[DFT-LDA] Al2GaIn4N7 in #8, Hg_In (site 1 of 4), 1 of 8 replaced (remark: doubtful): total spin magnetic moment of the cell = 0.296 Bohr magnetons, largest local spin magnetic moment μ_spin = 0.107 Bohr magnetons
[MS2] Al2Pt2MgCa in #164, In_Al, 1 of 12 replaced: mean density of states in a window of roughly ±0.4 eV centred on E_F = 0.366 states/eV per atom
[rSCAN] WO2F2 (tungsten difluoride dioxide) in #9, 2D sheet, 2-layer slab: EA = 6.80 eV
[optB86b-vdW] SnPb2Se3 in #65: calculated electronic band gap = 0.00 eV [experiment: SnPb2Se3 (alloy, Fm-3m): band gap 0.1 eV (film, doped, 2 K, infrared Landau-level magneto-spectroscopy)]
[HSE06 hybrid DFT] CuPt2Mo4Nb in #115: mean density of states in a window of roughly ±0.4 eV centred on E_F = 0.568 states/eV per atom
[DFT (PBEsol)] Sn2CeLi(001) surface in #63, film 9.0 angstroms in thickness: mean density of states in a window of roughly ±0.2 eV centred on E_F = 2.598 states/eV per atom, spin polarization near E_F = 84.66 %, largest local spin magnetic moment μ_spin = 0.798 Bohr magnetons
[PBEsol+DMFT] Al6TiSc in #123, Si_Al (next to 8 Al, 2 Sc and 2 Ti), 1 of 24 replaced: largest lasting magnetic moment of any d shell in the paramagnetic regime = 0.154 Bohr magnetons, largest instantaneous d-shell magnetic moment = 1.657 Bohr magnetons
[DFT (PBEsol)] CuAu3In8 in P422: formation energy per atom = -0.14 eV per atom
[r2SCAN+SOC] AlAu2Ba6 in #69, neutral Au_i, 27-atom supercell, referenced to the pure elements (remark: doubtful: it includes the strain energy of another functional's geometry): energy of formation = -1.10 eV
[SCAN+rVV10] ordered GaP0.2As0.6Sb0.2(010) surface in #44, film 4.0 angstroms in thickness: EA = 3.82 eV
[HSE06 hybrid DFT] InSeO3F(010) surface in #2, film 12.4 angstroms in thickness: ionization potential (IP) = 7.88 eV
[PET-MAD-S 1.6 (machine-learned potential)] ReW3Se8 in #25, Nb_W (site 3 of 3), 1 of 6 replaced (remark: doubtful: it includes the strain energy of another functional's geometry): substitution energy E_sub = -1.29 eV
[MACE-MPA-0 (machine-learned potential)] NbTaCN(11-20) surface in #156, film 8.9 angstroms in thickness: E_surf = 2.39 J m⁻²
[r2SCAN+rVV10] FeMgLiO3 in #5, Sn_Fe, 1 of 8 replaced: calculated largest spacing between adjacent energy levels near the Fermi level = 1.331 eV
[AM05] Ba2GeAs2 in #14, S_As (site 2 of 2), 1 of 16 replaced (remark: doubtful: it includes the strain energy of another functional's geometry): substitution energy E_sub = -0.71 eV
[mBEEF] Ca6Pd2Ge in P31m: mean density of states in a window of roughly ±0.4 eV centred on E_F = 0.552 states/eV per atom
[r2SCAN+rVV10] PbMnTeO6(11-20) surface in #149, film 5.1 angstroms in thickness (remark: not the ground state): magnetization M = 0.33 μB per atom
[mBEEF] quadruple perovskite Mn4Cu3CaO12, Fe_Mn, with 12.5% iron (remark: doubtful: the run may have ended in a false, metastable or unconverged electronic or spin state): total spin magnetic moment of the cell = 27 Bohr magnetons, largest local spin magnetic moment μ_spin = 2.890 Bohr magnetons
[r2SCAN+D3(BJ)] Zn2SiO4 in I-42d, C substituting for Si, 1 in 8: calculated largest spacing between adjacent energy levels near the Fermi level = 3.380 eV, calculated electronic gap between occupied and empty levels = 3.380 eV [experiment: undoped Zn2SiO4 (willemite, R-3): band gap 5.4 eV]
[r2SCAN meta-GGA] Y2ScTe2 in P4/mbm, (101) surface, 12.4 Å film: work function φ = 3.26 eV
[DFT-LDA] ordered ZrSe0.5S0.5 in #7 (remark: doubtful): n(193 nm) = 2.314, extinction coefficient at 193 nm = 2.441
[DFT (PBEsol)] Au7Ag2 in P-31m: lowest zone-centre optic mode frequency (negative when imaginary) = 45.47 cm^-1
[SOGGA] cadmium tin phosphide chalcopyrite, Rh_Cd, 1 of 8 replaced: calculated electronic gap between occupied and empty levels = 0.000 eV
[r2SCAN meta-GGA] MgLaIrSi2 in I-4m2: mean atomic volume = 18.6 Å3/atom
[DFT (PBEsol)] AgPdSrBa in #216: mean density of states in a window of roughly ±0.2 eV centred on E_F = 0.553 states/eV per atom, ⟨v_F⟩ = 5.439 10⁵ m/s, polycrystalline shear modulus in the Voigt-Reuss-Hill approximation = 15.10 GPa, modulus of elasticity (Hill average) = 39.86 GPa, stiffness matrix element C11 = 58.68 GPa, stiffness matrix element C12 = 25.91 GPa
[BEEF-vdW] Zr4FeAg, (110) film, about 9 Å thick, with Hf for the outermost Zr: work function φ = 3.49 eV
[DFT (PBEsol)] UNCl (uranium nitride chloride) in #129, (100) face, film 15.3 angstroms in thickness: largest local spin magnetic moment μ_spin = 1.593 Bohr magnetons
[SevenNet-l3i5 (machine-learned potential)] AlNi2Si3 in #20: mean atomic volume = 13.3 Å3/atom
[r2SCAN meta-GGA] Mg3RhPt2 in P-3m1, Zn substituting for Mg (next to 4 Pt and 4 Rh), 1 in 24: mean density of states in a window of roughly ±0.4 eV centred on E_F = 0.230 states/eV per atom
[r2SCAN meta-GGA] Cd2HgS2Se in Imm2, As substituting for Se, 1 in 5: total spin magnetic moment of the cell = 1 Bohr magnetons, largest local spin magnetic moment μ_spin = 0.252 Bohr magnetons
[r2SCAN meta-GGA] RuCoCuAl in F-43m: mean density of states in a window of roughly ±0.4 eV centred on E_F = 0.902 states/eV per atom, spin polarization near E_F = -60.88 %, largest local spin magnetic moment μ_spin = 1.474 Bohr magnetons
[HSE06 hybrid DFT] YGd3O6 in #148, Pb_Y (site 2 of 2), 1 of 4 replaced: calculated largest spacing between adjacent energy levels near the Fermi level = 2.733 eV, calculated electronic gap between occupied and empty levels = 1.094 eV, total spin magnetic moment of the cell = 85 Bohr magnetons, largest local spin magnetic moment μ_spin = 6.923 Bohr magnetons